Simulation summary

formula & symmetry & case & theory & remark & result & lab value \\
\hline
SnSi$_{3}$C$_{2}$Ge$_{2}$ & C2 & - & AM05 & - & computed widest gap near the Fermi level 0.291 eV; computed gap between filled and empty levels 0.291 eV & - \\
indium vanadate-I & - & $\mathrm{Nb_{In}}$ (site 1 of 2), 25% Nb doping & DFT (r2SCAN) & doubtful & computed widest gap near the Fermi level 2.494 eV & - \\
PbCdSn$_{2}$Se$_{4}$ & Pmmm & $\mathrm{Cd_{Sn}}^{×}$, 32 atoms per supercell & r2SCAN0 & doubtful: the k-mesh, or the interpolation on it, may be too coarse & computed widest gap near the Fermi level 0.334 eV & - \\
FrVTe2 & C2/c & Cs substituting for Fr, 25% Cs & B1WC & doubtful & computed widest gap near the Fermi level 0.941 eV; computed gap between filled and empty levels 0.941 eV & - \\
Rb$_{2}$Mn$_{3}$S$_{4}$ & C2/m & - & r2SCANh & not the ground state & computed widest gap near the Fermi level 2.066 eV; computed gap between filled and empty levels 2.066 eV; largest spin moment on one atom 4.423 μB & - \\
PoO$_{2}$ (polonium dioxide) & Fm-3m & $\mathrm{Te_{Po}}$, 1/16 substitution & DFT (PBEsol) & doubtful: the cell isn't fully relaxed & computed widest gap near the Fermi level 1.372 eV; computed gap between filled and empty levels 1.372 eV & - \\
Cs$_{2}$PdTe$_{2}$ & Pbam & $\mathrm{Vac_{Te}}^{×}$, 30 atoms per supercell & DD-r2SCANH & - & computed widest gap near the Fermi level 0.954 eV; computed gap between filled and empty levels 0.954 eV & - \\
Sc5Al3N8 & P4mm & - & RS-DDH & - & computed widest gap near the Fermi level 1.192 eV; computed gap between filled and empty levels 1.192 eV & - \\
Pt$_{3}$TeS$_{5}$ & - & freestanding sheet & DFT (PBEsol) & - & computed widest gap near the Fermi level 1.202 eV; computed gap between filled and empty levels 1.202 eV & - \\
MgVO$_{3}$ & Cmcm & - & hybrid DFT (HSE06) & doubtful & computed widest gap near the Fermi level 4.027 eV & - \\
Sc$_{3}$InGaN$_{5}$ & Imm2 & $\mathrm{Al_{In}}$, 1/5 substitution & GW (G₀W₀@r2SCAN) & - & computed widest gap near the Fermi level 2.051 eV; computed gap between filled and empty levels 2.051 eV & - \\
TiSi$_{3}$C$_{4}$ & P3m1 & - & TASK & - & computed widest gap near the Fermi level 1.283 eV; computed gap between filled and empty levels 1.283 eV & - \\
CdHgZn3Te5 & R3m & As substituting for Te (site 1 of 5), 1 in 20 & rev-vdW-DF2 & - & computed widest gap near the Fermi level 0.350 eV; computed gap between filled and empty levels 0.000 eV & - \\
Hf$_{3}$S$_{3}$Se$_{2}$Te & - & $\mathrm{S_{Se}}^{×}$ (site 1 of 2) in a sheet, 27 atoms per supercell & mTASK & - & computed widest gap near the Fermi level 0.948 eV; computed gap between filled and empty levels 0.948 eV & - \\
SnPt3S4Se4 & P-3m1 & P substituting for S (site 1 of 2), 1 in 16 & r2SCAN+D3(BJ) & - & computed widest gap near the Fermi level 0.287 eV; computed gap between filled and empty levels 0.000 eV & - \\
TlIn4I5 & R-3m & - & MS0 & - & computed widest gap near the Fermi level 1.624 eV; computed gap between filled and empty levels 1.624 eV & - \\
Ba$_{2}$BiTaO$_{6}$ & R-3 & - & DFT (PBEsol) & - & computed widest gap near the Fermi level 2.459 eV; computed gap between filled and empty levels 2.459 eV & Ba2BiTaO6 (R-3): band gap 3.2 eV (film, 40 nm, optical absorption) \\
K$_{2}$CuSb & Cmcm & - & HISS & - & computed widest gap near the Fermi level 1.899 eV; computed gap between filled and empty levels 1.899 eV & - \\
In$_{2}$Ga$_{2}$P$_{3}$As & Cm & - & hybrid DFT (HSE06) & - & computed widest gap near the Fermi level 1.296 eV; computed gap between filled and empty levels 1.296 eV & - \\
SbTeI (antimony telluroiodide) & C2/m & $\mathrm{S_{Te}}$, 1/12 substitution & rVV10 & - & computed widest gap near the Fermi level 0.730 eV; computed gap between filled and empty levels 0.730 eV & undoped SbTeI (phase not stated): optical gap 1.28 eV (in the basal plane, light polarised E perpendicular to c) \\
CrOF3 & P41 & neutral O vacancy, 40-atom cell & DD-RSH-CAM & - & computed widest gap near the Fermi level 6.988 eV; computed gap between filled and empty levels 6.988 eV; net spin moment of the cell 10 μB; largest spin moment on one atom 2.517 μB & - \\
BaScAuSe$_{3}$ & Cmcm & - & DFT (r2SCAN) & - & computed widest gap near the Fermi level 1.141 eV; computed gap between filled and empty levels 1.141 eV & - \\
WMoS$_{2}$Te$_{2}$ & Pm & - & hybrid DFT (HSE06) & - & computed widest gap near the Fermi level 1.021 eV; computed gap between filled and empty levels 1.021 eV & - \\
Ag$_{3}$VSe$_{4}$ & Pmn2$_{1}$ & $\mathrm{Mo_{V}}$, 1/4 substitution & DD-RSH-CAM & doubtful & computed widest gap near the Fermi level 0.602 eV & - \\